Within Boltzmann equation in the hybrid HSE06, Al2 Mo1 O6 (P4_2/mnm) is found to have a fractional contribution of the wave-like channel to κ_ph at room temperature (BTE, HSE06 force constants) of 8.52 %, a κ_L anisotropy (max/min) at room temperature from the HSE06 phonon BTE of 1.22, a smallest eigenvalue of κ_lat (HSE06, phonon BTE, T = 300 K) of 8.57 W/m·K, a HSE06-BTE average phonon linewidth normalized by frequency at room temperature of 2.63 %, a direction-averaged lattice thermal conductivity κ_lat at room temperature from the HSE06 phonon BTE of 9.82 W/m·K and an average lattice thermal conductivity at room temperature for a grain size of 20 nm (HSE06) of 4.81 W/m·K.

Bi2MnScO6 (C2/c) was studied in r²SCAN+U, where its modulus of rigidity equals 61 GPa and its elastic modulus equals 151 GPa.

Within r²SCAN+rVV10, Mg2HgZnS4 (I-42m) is found to have a max. principal κ_L (300 K, BTE, r2SCAN) of 4.20 W/m·K.

Within DFT-PBEsol, Cu9 Sr1 Zn2 (I4_1/amd) is found to have a magnetization M of 0.00 μB per atom.

Within DFT-r2SCAN, Ag5 Au1 Cd4 (P-1) is found to have an E_form of -0.09 eV per atom.

The (012) face of Ge1 Hf2 Ir1 (P2_1/m) was studied in DFT-r2SCAN, where its WF equals 4.26 eV.

Within DFT-HSE06, Al1 Cd1 Cu1 Te3 (C222_1) is found to have a computed smallest direct gap of 1.89 eV, a computed E_g (with SOC) of 1.65 eV, a mass density of 5.39 g cm⁻³ and a ΔE vs. competing phases of 14 meV per atom.

spinel cobalt chromite (Fd-3m) was studied in r²SCAN+U, where its modulus of rigidity equals 83 GPa and its elastic modulus equals 217 GPa.

As2 Ga1 K2 Na1 (Ibam) was studied in Boltzmann equation in r²SCAN+rVV10, where its coherence fraction κ_C/(κ_P + κ_C) at room temperature from r2SCAN BTE calculations equals 7.00 %, its max-to-min anisotropy ratio of the phonon thermal conductivity at room temperature from r²SCAN BTE calculations equals 2.21, its lattice contribution to the thermal conductivity along the least conducting axis at room temperature, calculated by solving the BTE with the r²SCAN functional equals 1.22 W/m·K, its average frequency-normalised phonon linewidth at room temperature (Boltzmann transport, r2SCAN) equals 1.90 % and its isotropically averaged lattice contribution to the thermal conductivity at room temperature (vdW-corrected r2SCAN) equals 1.97 W/m·K.

The (111) surface of Y2SiP (Cmcm) was studied in DFT-r2SCAN, where its WF equals 3.51 eV.

Within DFT-r2SCAN, Os2 Ta1 Tm1 (P4/mmm) is found to have a mass density of 17.52 g cm⁻³, a ΔE vs. competing phases of -56 meV per atom and a total DOS at the Fermi energy of 0.16 per eV per atom.

The (11-20) face of Ba1 Mg2 O12 Y6 (P-6) was studied in DFT-r2SCAN (remark: perhaps lowered by a distortion), where its surface energy γ equals 0.99 J m⁻².

Within a learned potential, harmonic, on a structure that the potential relaxed and DFT didn't, Ca2Ta2O7 (C2/m) is found to have a minimum optical mode frequency at Γ from a machine-learning force field (MLFF, imaginary modes negative) of 69 1/cm, an ω_max(Γ) (MLIP, no LO-TO splitting) of 914 1/cm, a MLIP-predicted frequency of the softest cell-doubling mode (negative for an unstable mode) of 43 1/cm, an imaginary soft-mode frequency from an ML potential (most negative value, 0 if none) of 0 1/cm, a phonon ω_max (MLIP) of 976 1/cm and a ⟨ω_ph⟩ (ML potential) of 361 1/cm.

Within DFT-HSE06, magnesium silicide (Mg2Si) (Fm-3m) is found to have a computed smallest direct gap of 2.54 eV, a mass density of 2.00 g cm⁻³ and a ΔE vs. competing phases of -68 meV per atom. Measurements on it find a smallest direct gap of 2.17 eV (roughly, at 77 K, by reflectivity) and a density of 1.94 g/cm³ (cubic, 298 K).

Within r²SCAN+U, SnV3O9 (Cc) is found to have a K_0 of 63 GPa.

hexagonal barium aluminate (P6_3) was studied in DFT-HSE06, where its computed smallest direct gap equals 5.85 eV. As measured, it has an optical gap of 6.5 eV (roughly, at 10 K, by ultraviolet excitation spectroscopy, on a powder).

Within Boltzmann equation in r²SCAN+rVV10, with Te's mass set to 32.1, Cu1 In1 S1 Te1 (I2_12_12_1) (temperature: 300, mass of: Te, mass: 32.1) is found to have an off-diagonal share of the phonon thermal conductivity at room temperature from r2SCAN Boltzmann transport with one atomic species assigned a different mass of 1.72 %, a four-phonon scattering fraction for heat-carrying modes at room temperature from the Boltzmann transport equation with r2SCAN and an altered atomic mass for one element of 20.6 %, a mean free path above which phonons carry half of the heat at room temperature (Boltzmann transport equation, r²SCAN, altered mass for one element) of 130.4 nm, an a-axis lattice thermal conductivity κ_lat at room temperature with mass substitution on one element (r2SCAN, phonon BTE) of 6.81 W/m·K, a b-axis lattice thermal conductivity at room temperature (BTE, r2SCAN) with the atomic mass of one element changed of 6.74 W/m·K and a c-axis lattice thermal conductivity at room temperature from the Boltzmann transport equation in r2SCAN with the atomic mass of one element altered of 6.03 W/m·K.

Within DFT-r2SCAN, Bi1 La2 N1 (P4/nmm) (remark: only rough, in a semimetal) is found to have an intermediate principal plasma energy normalized to the largest of 0.93.

Within DFT-r2SCAN, Mg5 Sr1 Y4 (P4/mmm) is found to have an E_form of -0.09 eV per atom.

Within DFT-r2SCAN, ordered Hf0.25Ti0.75O2 (P2/c) is found to have a computed Kane energy E_P of the lowest direct interband transition of 0.00 eV.

The (110) surface of Cu2CdSiTeS3 (Cm) was studied in DFT-r2SCAN, where its surface energy γ equals 0.45 J m⁻².

As1 Ru1 Te1 (P2_1/c) was studied in DFT-r2SCAN, where its r2SCAN high-frequency relative permittivity equals 18.07.

Within DFT-r2SCAN, the (11-23) face of Cu3 La1 S3 (R-3) is found to have a surface energy γ of 0.39 J m⁻².

Within DFT-HSE06, foordite (tin niobate) is found to have a computed smallest direct gap of 2.77 eV, a mass density of 5.69 g cm⁻³ and a ΔE vs. competing phases of -7 meV per atom.

Within DFT-r2SCAN, the (10-11) face of Al3 Mn1 Ta2 (P6_3/mmc) is found to have a surface energy γ of 2.26 J m⁻².

B2 Fe1 O4 (P-1) was studied in r²SCAN+U, where its maximum local magnetic moment equals 3.48 Bohr magnetons, its μ_0M_s equals 0.00 T and its energy of the lowest non-ferromagnetic order relative to the ferromagnetic state equals -14 meV per magnetic atom.

Ba3 O9 Ru2 (R-3c) was studied in DFT-r2SCAN, where its modulus of rigidity equals 31 GPa and its elastic modulus equals 82 GPa.

Ca3 Mg4 Sn4 (Immm) was studied in DFT-r2SCAN, where its E_form equals -0.56 eV per atom.

ordered GaTe0.25Se0.75 (P6_3mc) was studied in AMSET (on r²SCAN's bands), where its photodiode electron mobility μ_n equals 601.6 cm²/Vs and its μ_p in the photodiode equals 235.5 cm²/Vs.

Ag2 K1 P1 S4 (I-42m) was studied in r²SCAN+rVV10, where its volume per atom equals 22.1 A^3/atom. As measured, it has a volume of 22.56 Å³/atom (diffraction).

Within rev-vdW-DF2, ilmenite zinc metastannate is found to have a mass density of 6.63 g cm⁻³ and a ΔE vs. competing phases of 47 meV per atom.

lacunar spinel GaV4S8 (F-43m) was studied in DFT-r2SCAN, where its K_0 equals 81 GPa. In experiments on it, the bulk modulus is 116.3 GPa (single crystal, 295 K, single-crystal synchrotron X-ray diffraction in a diamond anvil cell).